First-principles data

ordered Mg0.5Cd0.5S (space group Pna21, No. 33) | r²SCAN | theoretical band gap 2.81 eV
Bi2Mo5O18 (space group C2, No. 5) | HSE | theoretical band gap 3.36 eV
Ba2ZrSe2S2 (space group Pnma) | HSE | theoretical band gap 2.97 eV
Cs10Ag5MnTa4Te20 (space group C2/c, No. 15) | r2SCAN+rVV10 | theoretical band gap 0.51 eV
RbYHf2O6 (space group P-31m, No. 162) | HSE | theoretical band gap 6.17 eV
K2CaBr4 (space group Pbam, No. 55) | DD-r2SCANH with spin-orbit coupling | theoretical band gap 7.27 eV
V2Mo2O11 (space group P-1) | HSE | theoretical band gap 2.36 eV
Na2PdC2 (space group P-3m1, No. 164) | r2SCAN+rVV10 | theoretical band gap 0.98 eV [measured: smallest direct gap = 2.09 eV (powder, diffuse reflectance)]
KZnP (space group P63/mmc, No. 194) | HSE | theoretical band gap 1.68 eV
SrAu2SnSe4 (space group I222, No. 23) | HSE | theoretical band gap 1.26 eV
TaVO5 (space group Pnma, No. 62), start: r²SCAN | GW (G₀W₀@r2SCAN) | theoretical band gap 3.99 eV
ZnSb2O4 (space group P42/mbc, No. 135) | HSE | theoretical band gap 3.69 eV
CsAg7Bi8F32 (space group P4/mmm), no spin | r2SCAN0 | theoretical band gap 5.07 eV
Rb3Mg4Au3Sb2O12 (space group C2/m) | r²SCAN | theoretical band gap 1.27 eV
Ag3Ga2O6 (space group C2/m, No. 12) | r²SCAN | theoretical band gap 0.00 eV
SiTe2 (space group I-42d, No. 122) | r²SCAN | theoretical band gap 1.80 eV
ZnTiN2 (space group Pna21) | r2SCAN+rVV10 | theoretical band gap 2.67 eV
Ni3As5 (space group Cmc21, No. 36) | r²SCAN | theoretical band gap 0.00 eV
NaCdAlP2 (space group P2/m, No. 10) | HSE | theoretical band gap 1.96 eV
Li3Ca2PN4 (space group P21, No. 4) | r²SCAN | theoretical band gap 3.00 eV
Ag5BiF8 (space group I-4m2, No. 119) | HSE | theoretical band gap 3.06 eV
BeZnAsI (space group Cc, No. 9) | HSE | theoretical band gap 2.79 eV
monoclinic Ga2S3 | DD-RSH-CAM with spin-orbit coupling | theoretical band gap 3.63 eV [measured: band gap = 3.05 eV (monoclinic, single crystal, 300 K, thermoreflectance)]
Ga16Sn7RuO40 (space group P1, No. 1) | r2SCANh | theoretical band gap 1.96 eV
Al7O10 (space group C2/m, No. 12) | HSE | theoretical band gap 3.14 eV
Ba7Ca8Ni(O2)16 (space group P1, No. 1) | PBE0 | theoretical band gap 4.63 eV
Sr3NiAs2S2 (space group Cmcm) | HSE | theoretical band gap 1.06 eV
Li3Zn4NbS8 (space group P2, No. 3) | HSE | theoretical band gap 2.89 eV
BiS3Cl3 (space group P-3, No. 147) | HSE | theoretical band gap 2.72 eV
Sc3AlO6 (space group Ia-3) | HSE | theoretical band gap 4.85 eV
La3AlO6 (space group Cmc21, No. 36) | r²SCAN | theoretical band gap 4.72 eV
Pr2ScGaO6 (space group P21/c, No. 14) | HSE (remark: 4f levels left out) | theoretical band gap 6.14 eV